DFT results

At the HSE level, CdSbP (space group I2$_1$2$_1$2$_1$, #24) shows a heat of formation of -0.08 eV per atom. According to HSEsol, TiCu$_4$Al (space group F-43m, #216) has a calculated E$_{gap}$ of 0.00 eV. According to r2SCAN+D3(BJ), AgZnGa$_6$ (space group P4/mmm, #123) (on the lattice of MgZnGa6) has a calculated E$_{gap}$ of 0.00 eV. According to evGW0@PBEsol, GaAl$_3$N$_4$ (space group Amm2, #38) (+1% uniaxial strain along [100]) has a calculated E$_{gap}$ of 4.62 eV. As measured, Al0.75Ga0.25N (alloy, wurtzite, P63mc) has a band gap of 5.25 eV (film, 300 K, deep-UV photoluminescence). According to r²SCAN, Ir$_3$Si$_2$Al (space group P4/mmm, #123) has a lowest ω$_{opt}$(Γ) (< 0 if imaginary) of 25.15 cm-1. At the HSE level, FrAsN$_2$ (space group Fd-3m, #227) shows an average electron effective mass of 0.20 m_0. According to MACE-MPA-0 (machine-learned potential), ZrNi$_2$Sn (space group P6$_3$/mmc, #194) has an elastic stiffness c44 of 71.41 GPa, a polycrystalline Poisson's ratio ν (Hill average) of 0.295, a speed of sound (longitudinal, polycrystalline) of 5.592 km s⁻¹, a speed of sound (shear waves, polycrystal) of 3.018 km s⁻¹ and a Debye temperature Θ$_D$ from the average sound velocity of 397.5 K. In the lab, ZrNi2Sn (Heusler, Fm-3m) shows a Debye temperature of 318 K. At the DFT-LDA level, CsHO (space group Cmc21) (-1.5% biaxial strain in the (001) plane) shows a lowest ω$_{opt}$(Γ) (< 0 if imaginary) of 79.64 cm-1. At the optPBE-vdW level, Y$_3$PS$_2$ (space group P-3m1, #164) shows a volume per atom of 21.9 A^3/atom. At the DD-r2SCANH+SOC level, NiS6F2 (space group C2/m) shows a calculated smallest direct gap of 3.307 eV. At the WC level, Co$_2$HfGa (space group P4/mmm, #123) (+3% biaxial strain in the (001) plane, other dimensions held) shows a density of states within about 0.2 eV of the Fermi energy of 0.912 states/eV per atom and a mean Fermi velocity ⟨v$_F$⟩ of 2.449 10⁵ m/s. At the DD-RSH-CAM level, wurtzite ZnTe (space group P63mc) (+3% uniaxial strain along [0001]) shows a calculated E$_{gap}$ of 2.23 eV. When ZnTe (P63mc) is measured, the band gap is 2.3 eV (nanostructure, micro-photoluminescence of single nanowires at room temperature). According to GGA-PBEsol, GeSiS4 (space group I-4) has a heat of formation of -0.51 eV per atom. According to r²SCAN, Ta2Si (space group I4/mcm) (+2.4% uniaxial strain along [100]) has a lattice parameter c of 5.017 Å, a density ρ of 13.36 g/cc, a mean nearest-neighbour (NN) spacing of 2.596 Å, a shortest bond length from Si to its first coordination sphere of 2.509 Å, a largest Si–ligand distance in the first coordination shell of 2.645 Å and an average lateral strain of -0.731 %. In the lab, unstrained Ta2Si (CuAl2 type, I4/mcm) shows a = 6.157, c = 5.04 Å. In the lab, unstrained Ta2Si (tetragonal, I4/mcm) shows a density of 13.54 g/cm³ (X-ray density). At the r²SCAN level, ZrHfIr6 (space group P4/mmm) shows a room-temperature resistivity of 10.5 uOhm cm. At the GGA-PBEsol level, InAl2P2Sb (space group P3m1) shows a lowest ω$_{opt}$(Γ) (< 0 if imaginary) of 38.75 cm-1.